First-principles data

## ScNiIn5 in P4/mmm
r²SCAN results
remark: metallic, and in good metals electrons carry most of the heat
B/G ratio: 3.00
longitudinal acoustic velocity: 3.77 km s⁻¹
v_t: 1.81 km s⁻¹
v_m: 2.03 km s⁻¹
Debye characteristic temperature: 219 K
minimum lattice contribution to the thermal conductivity: 0.54 W/m-K

## ScNbO4 in C2/c
r²SCAN results
B/G ratio: 3.04
longitudinal acoustic velocity: 6.85 km s⁻¹
v_t: 3.27 km s⁻¹
v_m: 3.68 km s⁻¹
Debye characteristic temperature: 493 K
minimum lattice contribution to the thermal conductivity: 1.5 W/m-K

## Ni2PtSi in Fmmm
r²SCAN results
remark: metallic, and in good metals electrons carry most of the heat
B/G ratio: 2.82
longitudinal acoustic velocity: 5.33 km s⁻¹
v_t: 2.61 km s⁻¹
v_m: 2.94 km s⁻¹
Debye characteristic temperature: 383 K
minimum lattice contribution to the thermal conductivity: 1.1 W/m-K

## Mn4C in Pm-3m, no. 221
r²SCAN results
remark: metallic, and in good metals electrons carry most of the heat
B/G ratio: 1.10
longitudinal acoustic velocity: 6.15 km s⁻¹
v_t: 3.94 km s⁻¹
v_m: 4.33 km s⁻¹
Debye characteristic temperature: 552 K
minimum lattice contribution to the thermal conductivity: 1.4 W/m-K

## Nb2Pd2Pt in Immm, no. 71
r²SCAN results
remark: metallic, and in good metals electrons carry most of the heat
B/G ratio: 2.51
longitudinal acoustic velocity: 5.29 km s⁻¹
v_t: 2.70 km s⁻¹
v_m: 3.02 km s⁻¹
Debye characteristic temperature: 358 K
minimum lattice contribution to the thermal conductivity: 0.94 W/m-K

## Sr4PdIn3 in Pmm2
r²SCAN results
remark: metallic, and in good metals electrons carry most of the heat
B/G ratio: 1.99
longitudinal acoustic velocity: 3.18 km s⁻¹
v_t: 1.74 km s⁻¹
v_m: 1.94 km s⁻¹
Debye characteristic temperature: 178 K
minimum lattice contribution to the thermal conductivity: 0.35 W/m-K

## CaPdGa6 in P4/mmm, no. 123
r²SCAN results
remark: metallic, and in good metals electrons carry most of the heat
B/G ratio: 2.97
longitudinal acoustic velocity: 4.16 km s⁻¹
v_t: 2.01 km s⁻¹
v_m: 2.26 km s⁻¹
Debye characteristic temperature: 253 K
minimum lattice contribution to the thermal conductivity: 0.64 W/m-K

## Bi2MnGaO6 in P1, no. 1
r2SCAN+U results
B/G ratio: 2.05
longitudinal acoustic velocity: 4.46 km s⁻¹
v_t: 2.43 km s⁻¹
v_m: 2.71 km s⁻¹
Debye characteristic temperature: 348 K
minimum lattice contribution to the thermal conductivity: 0.97 W/m-K

## CsB9H14 in P-1, no. 2
r²SCAN results
B/G ratio: 2.44
longitudinal acoustic velocity: 2.85 km s⁻¹
v_t: 1.47 km s⁻¹
v_m: 1.64 km s⁻¹
Debye characteristic temperature: 226 K
minimum lattice contribution to the thermal conductivity: 0.69 W/m-K

## ZnBeTe2 in Cm, no. 8
r2SCAN+rVV10 results
B/G ratio: 1.73
longitudinal acoustic velocity: 4.28 km s⁻¹
v_t: 2.44 km s⁻¹
v_m: 2.72 km s⁻¹
Debye characteristic temperature: 276 K
minimum lattice contribution to the thermal conductivity: 0.59 W/m-K

## SrSb2B4O12 in C2/c
r²SCAN results
B/G ratio: 2.33
longitudinal acoustic velocity: 5.57 km s⁻¹
v_t: 2.91 km s⁻¹
v_m: 3.25 km s⁻¹
Debye characteristic temperature: 428 K
minimum lattice contribution to the thermal conductivity: 1.2 W/m-K

## YPt2CuSi2 in P-3m1, no. 164
r²SCAN results
remark: metallic, and in good metals electrons carry most of the heat
B/G ratio: 5.20
longitudinal acoustic velocity: 4.33 km s⁻¹
v_t: 1.70 km s⁻¹
v_m: 1.92 km s⁻¹
Debye characteristic temperature: 224 K
minimum lattice contribution to the thermal conductivity: 0.66 W/m-K

## V5Mo4Zn in P4/mmm, no. 123
r²SCAN results
remark: metallic, and in good metals electrons carry most of the heat
B/G ratio: 3.03
longitudinal acoustic velocity: 5.89 km s⁻¹
v_t: 2.82 km s⁻¹
v_m: 3.17 km s⁻¹
Debye characteristic temperature: 390 K
minimum lattice contribution to the thermal conductivity: 1.1 W/m-K

## Ga8SbAs7 in F-43m
r²SCAN results
B/G ratio: 1.53
longitudinal acoustic velocity: 4.93 km s⁻¹
v_t: 2.92 km s⁻¹
v_m: 3.23 km s⁻¹
Debye characteristic temperature: 336 K
minimum lattice contribution to the thermal conductivity: 0.73 W/m-K

## Zr2CoRh in Pmn21, no. 31
r²SCAN results
remark: metallic, and in good metals electrons carry most of the heat
B/G ratio: 3.26
longitudinal acoustic velocity: 4.93 km s⁻¹
v_t: 2.30 km s⁻¹
v_m: 2.59 km s⁻¹
Debye characteristic temperature: 298 K
minimum lattice contribution to the thermal conductivity: 0.79 W/m-K

## Zr2Rh3Zn2 in C2/m, no. 12
r²SCAN results
remark: metallic, and in good metals electrons carry most of the heat
B/G ratio: 2.55
longitudinal acoustic velocity: 5.00 km s⁻¹
v_t: 2.54 km s⁻¹
v_m: 2.84 km s⁻¹
Debye characteristic temperature: 334 K
minimum lattice contribution to the thermal conductivity: 0.87 W/m-K

## CrCoAs2 in Pmn21, no. 31
r²SCAN results
remark: metallic, and in good metals electrons carry most of the heat
B/G ratio: 1.55
longitudinal acoustic velocity: 5.02 km s⁻¹
v_t: 2.95 km s⁻¹
v_m: 3.27 km s⁻¹
Debye characteristic temperature: 394 K
minimum lattice contribution to the thermal conductivity: 0.99 W/m-K

## La2Au4GaAl3 in P-4m2, no. 115
r²SCAN results
remark: metallic, and in good metals electrons carry most of the heat
B/G ratio: 2.59
longitudinal acoustic velocity: 4.01 km s⁻¹
v_t: 2.02 km s⁻¹
v_m: 2.27 km s⁻¹
Debye characteristic temperature: 246 K
minimum lattice contribution to the thermal conductivity: 0.59 W/m-K

## YCuOS in Pmmn, no. 59
r²SCAN results
B/G ratio: 4.39
longitudinal acoustic velocity: 5.28 km s⁻¹
v_t: 2.21 km s⁻¹
v_m: 2.50 km s⁻¹
Debye characteristic temperature: 289 K
minimum lattice contribution to the thermal conductivity: 0.81 W/m-K

## TiSbS4 in C2/m, no. 12
r2SCAN+rVV10 results
remark: metallic, and in good metals electrons carry most of the heat
B/G ratio: 1.52
longitudinal acoustic velocity: 4.28 km s⁻¹
v_t: 2.54 km s⁻¹
v_m: 2.81 km s⁻¹
Debye characteristic temperature: 300 K
minimum lattice contribution to the thermal conductivity: 0.67 W/m-K

## YZr4O9 in P1, no. 1
r²SCAN results
B/G ratio: 2.48
longitudinal acoustic velocity: 7.14 km s⁻¹
v_t: 3.66 km s⁻¹
v_m: 4.10 km s⁻¹
Debye characteristic temperature: 529 K
minimum lattice contribution to the thermal conductivity: 1.5 W/m-K

## BaPdZn in P63/mmc, no. 194
r²SCAN results
remark: metallic, and in good metals electrons carry most of the heat
B/G ratio: 2.74
longitudinal acoustic velocity: 3.32 km s⁻¹
v_t: 1.64 km s⁻¹
v_m: 1.85 km s⁻¹
Debye characteristic temperature: 184 K
minimum lattice contribution to the thermal conductivity: 0.41 W/m-K

## ordered Mg0.5Zn0.5 in Cmcm, no. 63
r²SCAN results
remark: metallic, and in good metals electrons carry most of the heat
B/G ratio: 1.67
longitudinal acoustic velocity: 4.96 km s⁻¹
v_t: 2.86 km s⁻¹
v_m: 3.18 km s⁻¹
Debye characteristic temperature: 363 K
minimum lattice contribution to the thermal conductivity: 0.87 W/m-K

## AgInTeSe in Cc, no. 9
r2SCAN+rVV10 results
B/G ratio: 3.68
longitudinal acoustic velocity: 3.36 km s⁻¹
v_t: 1.50 km s⁻¹
v_m: 1.69 km s⁻¹
Debye characteristic temperature: 161 K
minimum lattice contribution to the thermal conductivity: 0.36 W/m-K

## EuCu in Pnma
r²SCAN results
remark: metallic, and in good metals electrons carry most of the heat
B/G ratio: 2.13
longitudinal acoustic velocity: 2.92 km s⁻¹
v_t: 1.57 km s⁻¹
v_m: 1.75 km s⁻¹
Debye characteristic temperature: 179 K
minimum lattice contribution to the thermal conductivity: 0.40 W/m-K

## Ba2MgZrS5 in Cmc21
r2SCAN+rVV10 results
B/G ratio: 1.82
longitudinal acoustic velocity: 4.54 km s⁻¹
v_t: 2.56 km s⁻¹
v_m: 2.84 km s⁻¹
Debye characteristic temperature: 288 K
minimum lattice contribution to the thermal conductivity: 0.62 W/m-K

## CaAgAs in P-62m, no. 189
r²SCAN results
B/G ratio: 1.64
longitudinal acoustic velocity: 4.57 km s⁻¹
v_t: 2.65 km s⁻¹
v_m: 2.94 km s⁻¹
Debye characteristic temperature: 316 K
minimum lattice contribution to the thermal conductivity: 0.71 W/m-K
measured: Debye temperature = 278 K (single crystal, calorimetric, low-temperature Cp/T fit with T^3 and T^5 terms)

## LaMgZnGe2 in I-4m2, no. 119
r²SCAN results
remark: metallic, and in good metals electrons carry most of the heat
B/G ratio: 1.95
longitudinal acoustic velocity: 4.50 km s⁻¹
v_t: 2.48 km s⁻¹
v_m: 2.77 km s⁻¹
Debye characteristic temperature: 298 K
minimum lattice contribution to the thermal conductivity: 0.69 W/m-K

## MnRh4CuGa2 in P4/mmm, no. 123
r²SCAN results
remark: metallic, and in good metals electrons carry most of the heat
B/G ratio: 2.40
longitudinal acoustic velocity: 5.56 km s⁻¹
v_t: 2.87 km s⁻¹
v_m: 3.22 km s⁻¹
Debye characteristic temperature: 404 K
minimum lattice contribution to the thermal conductivity: 1.1 W/m-K

## V10Ge6B in P-31m, no. 162
r²SCAN results
remark: metallic, and in good metals electrons carry most of the heat
B/G ratio: 1.41
longitudinal acoustic velocity: 6.86 km s⁻¹
v_t: 4.14 km s⁻¹
v_m: 4.57 km s⁻¹
Debye characteristic temperature: 577 K
minimum lattice contribution to the thermal conductivity: 1.5 W/m-K

## Pd2Cu2Ag2Au in C2/m, no. 12
r²SCAN results
remark: metallic, and in good metals electrons carry most of the heat
B/G ratio: 3.74
longitudinal acoustic velocity: 4.07 km s⁻¹
v_t: 1.81 km s⁻¹
v_m: 2.04 km s⁻¹
Debye characteristic temperature: 246 K
minimum lattice contribution to the thermal conductivity: 0.70 W/m-K

## Zn3GaAl12 in P4/mmm, no. 123
r²SCAN results
remark: metallic, and in good metals electrons carry most of the heat
B/G ratio: 2.54
longitudinal acoustic velocity: 5.88 km s⁻¹
v_t: 2.99 km s⁻¹
v_m: 3.35 km s⁻¹
Debye characteristic temperature: 397 K
minimum lattice contribution to the thermal conductivity: 1.0 W/m-K